Simulation summary

Task: estimate the mBEEF result for the (10-11) face of rhombohedral potassium trifluorostannate(II) in R-3 (21.4 Å film).
Answer: valence band maximum below the vacuum level 5.51 eV

Task: estimate the AM05 result for the rhombohedral barium metastannate (11-20) surface in R-3 (11.4 Å film).
Answer: valence band maximum below the vacuum level 5.10 eV
As measured, BaSnO3 (Pm-3m) has an ionisation energy of 7.01 eV.

Q: What does DFT (PBEsol) give for the orthorhombic HfCuTlS3 (110) surface in Cmcm (7.1 Å film)?
A: The valence band maximum below the vacuum level is 5.16 eV.

Task: estimate the DFT (PBEsol) result for an ultrathin sheet of hexagonal bismuth tellurium chloride in P6_3mc (3 layers) (remark: doubtful).
Answer: valence band maximum below the vacuum level 4.39 eV

Task: estimate the HSE06 hybrid DFT result for the trigonal ordered Cs0.5K0.5NaTe (10-10) surface in P-3m1 (18.5 Å film).
Answer: valence band maximum below the vacuum level 4.49 eV

Task: estimate the r²SCAN+D3(BJ) result for an ultrathin sheet of orthorhombic copper metagermanate (2 layers) (remark: not the ground state).
Answer: valence band maximum below the vacuum level 6.86 eV

Q: What does DFT (PBEsol) give for the orthorhombic CdBeSe2 (100) surface in Pna2_1 (13.5 Å film)?
A: The valence band maximum below the vacuum level is 5.86 eV.

Task: estimate the HISS result for the orthorhombic dicopper tin trisulfide (010) surface in Fdd2 (17.1 Å film).
Answer: valence band maximum below the vacuum level 5.93 eV
When Cu2SnS3 (Cc) is measured, the ionisation energy is 5.18 eV (powder, photoemission yield spectroscopy).

Task: estimate the r2SCAN meta-GGA result for the orthorhombic nickel(II) selenite (100) surface in Pnma (11.7 Å film) (remark: not the ground state).
Answer: valence band maximum below the vacuum level 7.05 eV

Task: estimate the TASK result for the orthorhombic ordered Rb0.5Na2.5As (010) surface in Immm (4.5 Å film).
Answer: valence band maximum below the vacuum level 2.11 eV

Task: estimate the HISS result for a (100) film of K2NaScF6 (about 12 Å thick).
Answer: valence band maximum below the vacuum level 9.10 eV

Task: estimate the r2SCAN meta-GGA result for a (110) thin film of CuLa3O6 (about 10 Å thick (on the ordered crystal's own axes), with S for the outermost O).
Answer: valence band maximum below the vacuum level 5.86 eV